monoclinic VCa$_5$O$_6$ (C2/m) (+2% uniaxial strain along [010], other dimensions held) was studied in DFT (PBEsol) (remark: not the ground state; without LO-TO splitting), where its highest zone-center phonon equals 466 cm⁻¹.
As measured, unstrained HfSiO4 (amorphous) has a band gap of 6.0 eV. tetragonal HfSiO$_4$ (I4$_1$/amd) (+1% biaxial strain in the (110) plane) was studied in r²SCAN0, where its calculated band gap equals 8.39 eV.
As measured, unstrained BN (hexagonal, P63/mmc) has a highest zone-centre phonon of 1370 cm⁻¹ (Lorentz oscillator parameters from literature infrared data). Within non-SCC DFTB (tight binding), w-BN (P63mc) (+1.5% shear strain between [11-20] and [1-100]) (remark: without LO-TO splitting) is found to have a highest zone-center phonon of 964 cm⁻¹.
As measured, unstrained InSe (P-6m2) has a band gap of 1.31 eV (4 K, near-band-edge photoluminescence peak). Within HSE06+D3(BJ), epsilon-InSe (+2.4% biaxial strain in the (0001) plane) is found to have a calculated smallest direct gap of 0.677 eV.
Within PET-OMat-S (machine-learned potential), tetragonal AlCu$_2$LaMg (I$\bar{4}$m2) is found to have a shear modulus (Hill average) of 16.98 GPa, a Young's modulus (Hill average) of 46.96 GPa, an elastic constant C11 of 75.55 GPa, an elastic constant C12 of 64.69 GPa, an elastic constant C13 of 58.16 GPa and an elastic constant C33 of 88.57 GPa.
orthorhombic AlZr$_4$Sc (Cmmm) was studied in DFT (PBEsol), where its volume equals 21.1 Å³ per atom.
monoclinic BSCl (P2$_1$/m) was studied in r²SCAN+rVV10 (remark: doubtful: it includes the strain energy of another functional's geometry), where its formation energy equals -0.77 eV per atom.
Within optPBE-vdW, tetragonal RuVMo$_4$ (P4/mmm) (on the lattice of Nb4VRu) is found to have a calculated band gap of 0.00 eV.
Within optB88-vdW, tetragonal InAu$_2$Ta$_2$ (I4/mmm) (remark: doubtful: it includes the strain energy of another functional's geometry) is found to have a formation energy of 0.00 eV per atom.
Within r²SCAN+rVV10, monoclinic InCdTi$_{10}$ (C2/m) (-2% uniaxial strain along [100]) is found to have a density of states within about 0.4 eV of the Fermi level of 1.222 states/eV per atom.
Experiment gives WSe2 (P63/mmc) at ambient pressure a volume of 20.15 Å³/atom (diffraction). 2H-WSe$_2$ (at 4.5 GPa) was studied in r²SCAN+rVV10, where its volume equals 19.3 Å³ per atom.
InLaCuGa2 (I-4m2) was studied in MACE-MPA-0 (machine-learned potential) (remark: without LO-TO splitting), where its highest zone-center phonon equals 220 cm⁻¹.
Within r²SCAN+D3(BJ)-ATM, Ca2GaAl (Cmcm) is found to have a density of states within about 0.2 eV of the Fermi level of 0.563 states/eV per atom.
RuPt3 (Pmmm) was studied in HSE12s, where its calculated band gap equals 0.00 eV.
cubic NbLiF$_6$ (Fm$\bar{3}$m) was studied in DFT (r2SCAN), where its formation energy equals -3.40 eV per atom.
orthorhombic V$_2$BC (Amm2) (on the lattice of Ti2BC) was studied in r²SCAN+SOC, where its density of states within about 0.2 eV of the Fermi level equals 0.597 states/eV per atom and its mean Fermi velocity equals 3.503 10⁵ m/s.